Computed values

[HSE06] orthorhombic AsInSe (space group Pbam, No. 55): calculated minimum direct energy gap = 1.51 eV
[HSE06] monoclinic NiO4V (space group C2/m, No. 12): calculated minimum direct energy gap = 1.63 eV
[HSE06] Na2MoO4 (space group Fd-3m): calculated minimum direct energy gap = 6.00 eV [lab value: optical gap = 4.57 eV (absorption edge from [F(R)hv]^2 plot, UV-Vis diffuse reflectance)]
[r²SCAN] tetragonal O4PaSm (space group I4_1/amd, No. 141), NSP calculation (remark: 4f levels left out): calculated minimum direct energy gap = 3.33 eV
[HSE06] tetragonal Al3As2CuSe2 (space group P-4m2, No. 115): calculated minimum direct energy gap = 2.03 eV, bandgap calculated with spin–orbit coupling (SOC) = 1.97 eV
[r²SCAN+rVV10] CdP2 (space group I4122): calculated minimum direct energy gap = 1.74 eV [lab value: CdP2 (P43212): band gap = 2.02 eV (single crystal, 293 K)]
[HSE06] CaTi2SnO6 (space group Amm2): calculated minimum direct energy gap = 2.87 eV
[HSE06+D3] alacránite (As8S9) (space group P2/c, No. 13): calculated minimum direct energy gap = 2.36 eV, crystallographic density Dx = 3.72 g/cc, ΔE vs. competing phases = 8 meV/atom [lab value: density = 3.43 g/cm³ (alacranite, calculated from cell, X-ray cell)]